Q: What does HISS give for a thin film exposing the (001) face of CsBH4 (approximately 14 Å thick, indexed in the unit cell of the ordered structure)?
A: The calculated energy band gap is 7.3 eV.

Task: estimate the DFT-HSE06 result for a (110) film of LaPt (about 13 Å thick, with Gd for the outermost La).
Answer: calculated energy band gap 0.0 eV

Q: What does DFT-r2SCAN give for monoclinic MnRuBi2P2 [#6]?
A: The calculated energy band gap is 0.0 eV.

Task: estimate the DFT-PBEsol result for the (1 0 0) surface plane of tetragonal Fe2Co2Ni [#107] (film 4.9 angstroms in thickness).
Answer: calculated energy band gap 0.0 eV

Q: What does DFT-HSE06 give for the (1 0 0) surface plane of tetragonal V5Al3 [#119] (film 5.5 angstroms in thickness)?
A: The calculated energy band gap is 0.0 eV.

Task: estimate the r2SCAN+rVV10 result for the (1 0 0) surface plane of tetragonal W4Mn [#87] (film 3.4 angstroms in thickness).
Answer: calculated energy band gap 0.0 eV

Task: estimate the DFT-HSE06 result for a thin film exposing the (100) face of HfGeTe (t ≈ 10 Å, outermost Ge atoms replaced with Pb).
Answer: calculated energy band gap 0.0 eV

Q: What does vdW-DF3-opt1 give for monoclinic SiC3N4 [#6]?
A: The calculated energy band gap is 1.5 eV.

Task: estimate the HISS result for the (110) surface of MgIr2In [Fm-3m] (8.9 Å film).
Answer: calculated energy band gap 0.0 eV

Task: estimate the DFT-HSE06 result for a (110) film of TaCuZn2 (about 8 Å thick, with Au for the outermost Cu).
Answer: calculated energy band gap 0.0 eV

Q: What does DFT-HSE06 give for the (10-10) surface plane of rhombohedral Sc2Pd4ZnIn [#166] (film 6.5 angstroms in thickness)?
A: The calculated energy band gap is 0.0 eV.

Q: What does DFT-PBEsol give for the (0 1 0) surface plane of monoclinic HgTl2SnI4 [#12] (film 4.6 angstroms in thickness)?
A: The calculated energy band gap is 2.2 eV.

Q: What does DFT-HSE06 give for the (100) surface of BaMnP [P4/nmm] (5.7 Å film)?
A: The calculated energy band gap is 0.0 eV.

Task: estimate the DFT-HSE06 result for the (1 0 0) surface plane of orthorhombic ordered AgTe0.5S0.5 [#36] (film 11.1 angstroms in thickness).
Answer: calculated energy band gap 1.1 eV

Task: estimate the BEEF-vdW result for tetragonal Zr6C2N [#136].
Answer: calculated energy band gap 0.0 eV

Task: estimate the DFT-HSE06 result for the (1 0 0) surface plane of tetragonal Cs2MgCl4 [#139] (film 5.1 angstroms in thickness).
Answer: calculated energy band gap 5.6 eV

Q: What does DFT-r2SCAN give for Mg6NiO8 [Fm-3m]?
A: The calculated energy band gap is 2.1 eV.

Task: estimate the DFT-PBEsol result for the (1 1 0) surface plane of cubic TiTaNbIr [#216] (film 8.9 angstroms in thickness).
Answer: calculated energy band gap 0.0 eV

Q: What does SCAN+rVV10 give for tetragonal YRh2B2C [#139]?
A: The calculated energy band gap is 0.0 eV.

Task: estimate the DFT-HSE06 result for the (1 1 0) surface plane of cubic ordered LaIn0.5Ga0.5 [#225] (film 16.2 angstroms in thickness).
Answer: calculated energy band gap 0.0 eV

As measured, bulk HfN (Fm-3m) has a band gap of 0 eV (a metal, no gap).
Q: What does r2SCAN+D3(BJ) give for the (10-10) surface plane of hexagonal HfN [#194] (film 5.4 angstroms in thickness)?
A: The calculated energy band gap is 0.0 eV.

Q: What does PBEsol+DMFT give for the (1 1 0) surface plane of tetragonal MoMn2Ga [#123] (film 6.3 angstroms in thickness)?
A: The calculated energy band gap is 0.0 eV.

Task: estimate the HSE06+D3 result for LaH2Cl [R-3m].
Answer: calculated energy band gap 3.2 eV

Q: What does HSE12 give for the (0 1 0) surface plane of monoclinic MnCu2Zn6 [#12] (film 7.6 angstroms in thickness) (remark: not the ground state)?
A: The calculated energy band gap is 0.0 eV.

Q: What does DFT-r2SCAN give for hexagonal CaZnIn [#189]?
A: The calculated energy band gap is 0.0 eV.

Task: estimate the mBEEF result for a (001) film of RuNiSi (about 10 Å thick (on the ordered crystal's own axes)).
Answer: calculated energy band gap 0.0 eV

Task: estimate the DFT-HSE06 result for orthorhombic SrYAu2Al2 [#31].
Answer: calculated energy band gap 0.0 eV

Task: estimate the DFT-HSE06 result for TiTa2Nb2C4 [Cm].
Answer: calculated energy band gap 0.0 eV

Task: estimate the HSEsol result for rhombohedral MgSc2MnO6 [#148].
Answer: calculated energy band gap 4.1 eV

Task: estimate the HISS result for the (0 1 0) surface plane of monoclinic YHOSe [#11] (film 13.8 angstroms in thickness).
Answer: calculated energy band gap 3.8 eV

When Sr2Sb2O7 (Imma) is measured, the optical gap is 4.3 eV (from a Tauc plot, at an unstated temperature, by diffuse reflectance, on a powder).
Task: estimate the PBEsol0 result for orthorhombic Sr2Sb2O7 [#36] (remark: doubtful).
Answer: calculated energy band gap 1.2 eV

Task: estimate the vdW-DF2 result for ZrInN2 [P4/nmm].
Answer: calculated energy band gap 0.0 eV